Calculations on rutile palladium dioxide with PBE yield an atomic volume of 11.2 Å³ per atom.

Calculations on GeSiO4 in P21 ((001) biaxial strain, ε = +2%) with LDA yield an atomic volume of 14.4 Å³ per atom.

Calculations on Sr2CuO3 in Immm (+1.5% uniaxial strain along [010]) with SevenNet-0 (machine-learned potential) yield an atomic volume of 15.0 Å³ per atom. Experimentally, unstrained Sr2CuO3 (Immm) has a volume of 14.54 Å³/atom (diffraction).

Calculations on Sc2H3P3O9 in P63/m with CHGNet 0.3.0+D3(BJ) (machine-learned potential) yield an atomic volume of 13.2 Å³ per atom. As measured, it has a volume of 13.52 Å³/atom (293 K, diffraction).

Calculations on InGa2AlSb4 in R3m (-3% uniaxial strain along [0001]) with PBEsol yield an atomic volume of 29.8 Å³ per atom.

With PBE, we obtain for SnHfSr2O6 in I4/m ([110] axis strained uniaxially by -1%) an atomic volume of 13.7 Å³ per atom.

Calculations on AgNaSe in P4/nmm ((001) biaxial strain, ε = -1.5%) with PBE+D3(BJ) yield an atomic volume of 20.5 Å³ per atom.

With PBEsol, we obtain for WC-type vanadium carbide ((0001) biaxial strain, ε = +1%) an atomic volume of 9.2 Å³ per atom. As measured, unstrained VC (Fm-3m) has a volume of 9.14 Å³/atom (diffraction).